{"compound": "rutile FeO2", "method": "r²SCAN+U", "volume [Å^3/atom]": 10.1, "experiment": "FeO2 (P1): volume 14.21 Å³/atom (diffraction)"}
{"compound": "WMoZn2C", "space_group": "P3m1", "method": "r2SCAN meta-GGA", "volume [Å^3/atom]": 13.3}